Calculated properties

tetragonal intermetallic Pt4Cu (I4/m, no. 87) was studied in EAM (force field), where its elastic constant C44 equals 97.83 GPa, its Poisson's ratio (Hill average) equals 0.376, its longitudinal speed of sound in a polycrystal equals 4.327 km/s, its transverse speed of sound in a polycrystal equals 1.929 km/s and its elastic Debye temperature equals 267.9 K.
Within LDA, tetragonal strontium rhodium lead silicide (Sr4Rh4PbSi3) (I4mm, no. 107) is found to have a computed band gap of 0.00 eV.
Within r2SCAN, tetragonal Ru2CoPtNi2Al6 (I4mm, no. 107) is found to have a net moment of 0.06 μB/atom.
MgPd5As (P4/mmm) was studied in PBEsol, where its energy of formation equals -0.52 eV/atom.
rhombohedral calcium zinc silicide (CaZnSi2) (R-3m, no. 166) was studied in r2SCAN, where its mean Fermi velocity equals 7.325 10⁵ m/s, its Drude plasma energy (mean over directions) equals 6.407 eV, its Drude plasma energy (in the basal plane) equals 7.464 eV, its Drude plasma energy (along c) equals 3.425 eV, its resistivity times mean free path, ρλ (mean over directions) equals 11.44 10⁻¹⁶ Ω m² and its resistivity times mean free path, ρλ (in the basal plane) equals 8.712 10⁻¹⁶ Ω m².
Within HSE06, rhombohedral sodium manganese tin iodide (Na2MnSnI6) (R3, no. 146) is found to have a volume of 37.8 Å³/atom.
tetragonal ordered Mg0.2Cd0.8Te (I-4m2, no. 119) (-1% (001) biaxial strain) was studied in PET-OMat-S (machine-learned potential), where its energy relative to the unstrained cell equals 0.811 meV/atom and its mean in-plane stress, positive in tension equals -0.363 GPa.
Within LDA, rhombohedral lanthanum scandium indium oxide (La2ScInO6) (R-3, no. 148) (remark: doubtful: it includes the strain energy of another functional's geometry) is found to have an energy of formation of -3.27 eV/atom.
tetragonal CaMgAgAlS4 (I-4, no. 82) was studied in TPSSh (remark: doubtful: it includes the strain energy of another functional's geometry), where its energy of mixing from Mg2AgAlS4 and Ca2AgAlS4 in the I-42m structure equals -4.124 meV/atom.
monoclinic Rb2Li2Cd2Se3S (C2, no. 5) was studied in optB88-vdW (remark: doubtful: it includes the strain energy of another functional's geometry), where its energy of mixing from RbLiCdS2 and RbLiCdSe2 in the I-4m2 structure equals 2.827 meV/atom.
tetragonal ordered Mg0.75Zn0.25O (P4/nmm, no. 129) (-2.25% biaxial strain parallel to (001), zero out-of-plane strain) was studied in r2SCAN, where its mean distance to the nearest neighbour equals 2.062 Å, its shortest distance from O to its first shell of neighbours equals 2.062 Å and its longest distance from O to its first shell of neighbours equals 2.142 Å.
tetragonal strontium ruthenium silicide (SrRu2Si2) (I4/mmm, no. 139) was studied in PET-OMAD-S (machine-learned potential) (remark: without LO-TO splitting), where its top optical phonon equals 387 cm-1.
Within r2SCAN, Ti6Mn3TlIn2 (Cmmm) is found to have a volume of 16.0 Å³/atom.
trigonal scandium gallium aluminum phosphide (Sc2GaAl3P6) (P31m, no. 157) was studied in LDA, where its mean electron mass equals 1.09 m_e.
Within HSEsol, monoclinic CoC2N2S2 (C2/m, no. 12) (pressurized to 2 GPa) is found to have a computed band gap of 2.44 eV. Experimentally, CoC2N2S2 (C2/m) at ambient pressure has a band gap of 3.2 eV (powder, diffuse reflectance).
Within HSE06, rhombohedral titanium molybdenum vanadium carbide (Ti4MoV3C4) (R3m, no. 160) is found to have an energy of formation of -0.57 eV/atom.
monoclinic Be3ZnSeTe3 (Pm, no. 6) (-1% (100) biaxial strain) was studied in PBEsol, where its lowest optical phonon at the zone centre (negative if imaginary) equals 52.61 cm⁻¹.
Within MACE-MPA-0 (machine-learned potential), Au2Cu2SnSb (I4mm) (+1% biaxial strain in the (001) plane) is found to have a lowest optical phonon at the zone centre (negative if imaginary) of 18.21 cm⁻¹.
monoclinic InGaSe2I2 (Cm, no. 8) (+1.5% (010) biaxial strain) was studied in HSE06+D3(BJ), where its volume equals 32.0 Å³/atom.
monoclinic Zn2Mn2S3Te (Pm, no. 6) was studied in MACE-MPA-0 (machine-learned potential), where its volume equals 21.9 Å³/atom.
cubic Ba2SrSO6 (Fm-3m, no. 225) (pressurized to 3 GPa) was studied in LAK, where its computed smallest direct gap equals 4.794 eV.
Within HISS, tetragonal intermetallic LaIn2Al2 (I4/mmm, no. 139) is found to have a computed band gap of 0.00 eV.
orthorhombic Y2Fe4Si3Ge (Amm2, no. 38) (+1.2% (001) biaxial strain) was studied in HSE06, where its computed band gap equals 0.00 eV.
Within HSE06, Fr2Rb6TeSe3 (Fmm2) is found to have a mean electron mass of 0.31 m_e.
Within SCAN, monoclinic cesium rubidium potassium oxide (CsRbK2O4) (C2, no. 5) is found to have a volume of 21.5 Å³/atom.
orthorhombic KInP2S6 (Imm2, no. 44) was studied in PBEsol, where its volume equals 24.0 Å³/atom.
orthorhombic intermetallic Zr2AuZn (Cmmm, no. 65) was studied in LDA, where its computed band gap equals 0.00 eV.
monoclinic ordered K0.4Li0.6I (C2/m, no. 12) (under +1.8% shear between [001] and [010]) was studied in r2SCAN, where its energy relative to the unstrained cell equals 0.263 meV/atom and its shear stress equals 0.134 GPa.
Within rev-vdW-DF2, cubic gold zinc germanide (AuZnGe) (F-43m, no. 216) is found to have a density of states within about 0.2 eV of the Fermi level of 0.312 states/eV per atom and a mean Fermi velocity of 10.02 10⁵ m/s.
TaOsRh2 (P4/mmm) was studied in PBEsol, where its density equals 16.65 g/cm³, its mean distance to the nearest neighbour equals 2.721 Å, its lattice constant a equals 3.848 Å, its lattice constant c equals 3.885 Å and its mean distance from the Os site to its 12 nearest neighbours equals 2.730 Å.
monoclinic gadolinium vanadium oxide (GdVO4) (P2/c, no. 13) (keeping the GdTaO4 lattice) was studied in PBEsol (remark: without LO-TO splitting), where its top optical phonon equals 804 cm-1. When unstrained GdVO4 (I41/a) is measured, the highest zone-centre phonon is 830 cm⁻¹ (Raman).
Within PBEsol, tetragonal KGaSiS4 (I-4, no. 82) is found to have a volume of 24.5 Å³/atom.